DFT results

[MACE-MPA-0 (machine-learned potential)] ordered W0.5Mo0.5O3 [P4mm, tetragonal], under uniaxial strain of +1.6% in the [100] direction, other dimensions fixed: strain energy per atom = 3.270 meV per atom, uniaxial normal stress (compression negative) = 4.454 GPa
[WC] alpha-CsPbI3 [Pm-3m, cubic]: atomic volume = 50 Å3/atom; vs lab value: CsPbI3 (Pnma): volume = 47.46 Å³/atom (295 K, diffraction)